Calculated properties

- Hg2PCl (space group R3m): SevenNet-l3i5 (machine-learned potential) bulk modulus K 21 GPa
- zinc-blende CdTe (space group F-43m): revPBE+D3(BJ) bulk modulus K 44 GPa [experiment: bulk modulus 42 GPa (zincblende, powder, high-pressure XRD)]